[SevenNet-0+D3(BJ) (machine-learned potential)] ordered Cd₀.₂Hg₀.₈S in I4̄m2, #119: volume = 25.9 Å³ per atom
[WC] aluminum fluoride in Pm3̄m, #221: volume = 11.9 Å³ per atom; vs lab value: AlF3 (R-3c): volume 10.90 Å³/atom (diffraction)
[PBE] KYOS in Pmm2, #25: volume = 27.2 Å³ per atom
[WC] Al2PAs in R3m, +1.2% biaxial strain in the (0001) plane: volume = 22.1 Å³ per atom
[r2SCAN] InGaAl2P4 in Pm, -1.5% uniaxial strain along [010]: volume = 21.4 Å³ per atom
[PBE+U] GdSBr in P2₁/c, #14: volume = 27.4 Å³ per atom
[PBE+U] Na2FeGe2O6 in Fdd2: volume = 14.7 Å³ per atom
[rSCAN] SnCSi₆ in P4̄2m, #111, +1.5% [001] uniaxial strain: volume = 18.8 Å³ per atom
[PET-OMAD-S (machine-learned potential)] YSc₂In₃N₆ in C2/m, #12, -0.8% [010] uniaxial strain: volume = 12.4 Å³ per atom
[PBEsol] Fe₃Cu in Cmmm, #65: volume = 11.1 Å³ per atom
[PBE] In₂GaAl₃N₆ in Cm, #8, (001) biaxial strain, ε = -1.5%: volume = 12.2 Å³ per atom
[PBEsol] Al3InP4 in P-43m, +1% biaxial strain in the (001) plane: volume = 21.8 Å³ per atom